{"compound": "Zr₃Nb₂Si₃C", "space_group": "P6₃/mcm", "method": "GGA-PBE", "formation energy [eV/atom]": -0.88}
{"compound": "NaBe₂(BO₃)F₂", "space_group": "P2₁", "method": "r²SCAN", "formation energy [eV/atom]": -2.98}
{"compound": "WMnFe₃Ge₂", "space_group": "R3m", "method": "GGA-PBE", "formation energy [eV/atom]": -0.08}
{"compound": "Ba₂CdO₂S", "space_group": "R3m", "method": "r2SCAN+rVV10", "formation energy [eV/atom]": -2.18}
{"compound": "RbBe₂AlF₈", "space_group": "P-3", "method": "r²SCAN", "formation energy [eV/atom]": -3.59}
{"compound": "NaMgF₃", "space_group": "P4/mbm", "method": "r²SCAN", "formation energy [eV/atom]": -3.49, "experiment": "NaMgF3 (Pnma): formation enthalpy = -1716 kJ/mol, or -3.557 eV/atom (298 K)"}
{"compound": "LiCuSi", "space_group": "Immm", "method": "r²SCAN", "formation energy [eV/atom]": -0.12}
{"compound": "RbTl₅O₃", "space_group": "P31m", "method": "r2SCAN+rVV10", "formation energy [eV/atom]": -0.83}
{"compound": "GaAlTe5", "space_group": "I-4", "method": "r2SCAN+rVV10", "formation energy [eV/atom]": -0.34}
{"compound": "GeH4", "space_group": "I41/a", "method": "r2SCAN+D4", "formation energy [eV/atom]": 0.10}
{"compound": "Tl₂PdCl₄", "space_group": "P4/mmm", "method": "r²SCAN", "formation energy [eV/atom]": -1.00}
{"compound": "(PH2Cl)(PCl3)(POCl3)·H2O", "space_group": "P1", "method": "r2SCAN+D4", "formation energy [eV/atom]": -0.86}
{"compound": "NaBO₂", "space_group": "Cmc2₁", "method": "HSE", "formation energy [eV/atom]": -2.31, "experiment": "NaBO2 (R-3c): formation enthalpy = -977 kJ/mol (298 K)"}
{"compound": "TiSi2S4Cl3", "space_group": "Imma", "method": "r2SCAN+rVV10", "formation energy [eV/atom]": -1.22}
{"compound": "Be₁₁C₄N₂", "space_group": "I4/mmm", "method": "r²SCAN", "formation energy [eV/atom]": -0.52}
{"compound": "MnFe₂ZrTe₂", "space_group": "P-4m2", "method": "GGA-PBE", "formation energy [eV/atom]": -0.20}
{"compound": "CsCu₃Se₃", "space_group": "Pm-3n", "method": "r2SCAN+rVV10", "formation energy [eV/atom]": -0.55}
{"compound": "ZrPt2Zn", "space_group": "Fm-3m", "method": "r²SCAN", "formation energy [eV/atom]": -0.90}
{"compound": "CsAgTe", "space_group": "Pnma", "method": "r²SCAN", "formation energy [eV/atom]": -0.73}
{"compound": "Tl₂CrO₄", "space_group": "P-3m1", "method": "GGA-PBE", "formation energy [eV/atom]": -1.48, "experiment": "Tl2CrO4 (Pnma): formation enthalpy = -225.8 kcal/mol, or -1.399 eV/atom (298 K)"}
{"compound": "ScRhTe", "space_group": "Pnma", "method": "GGA-PBE", "formation energy [eV/atom]": -0.84}
{"compound": "TlC₈F", "space_group": "P3", "method": "r2SCAN+rVV10", "formation energy [eV/atom]": -0.34}
{"compound": "Ti₂CSe", "space_group": "P6₃/mmc", "method": "r²SCAN", "formation energy [eV/atom]": -1.22}
{"compound": "Sr2SnMoO6", "space_group": "P21/c", "method": "r2SCAN+U", "formation energy [eV/atom]": -2.58}
{"compound": "SbXeF₉", "space_group": "P1", "method": "r²SCAN", "formation energy [eV/atom]": -1.62}
{"compound": "PdSeS", "space_group": "Pca2₁", "method": "r²SCAN", "formation energy [eV/atom]": -0.32}
{"compound": "As₂SeS₂", "space_group": "Cm", "method": "r²SCAN", "formation energy [eV/atom]": -0.14}
{"compound": "CaSiF6", "space_group": "R-3", "method": "HSE", "formation energy [eV/atom]": -3.67, "experiment": "CaSiF6 (tetragonal): formation enthalpy = -2824 kJ/mol (298.15 K)"}
{"compound": "LiMn₂O₄", "space_group": "Imma", "method": "r²SCAN", "formation energy [eV/atom]": -2.15, "experiment": "LiMn2O4 (Fd-3m): formation enthalpy = -1381 kJ/mol (298 K)"}
{"compound": "K₃AgSnS₄", "space_group": "P2/c", "method": "r²SCAN", "formation energy [eV/atom]": -0.92}
{"compound": "Ga2HfTe4", "space_group": "R-3m", "method": "r²SCAN", "formation energy [eV/atom]": -0.67}
{"compound": "TiO2", "space_group": "Cmce", "method": "r2SCANh", "formation energy [eV/atom]": -3.32, "experiment": "TiO2 (phase not stated): formation enthalpy = -945.4 kJ/mol"}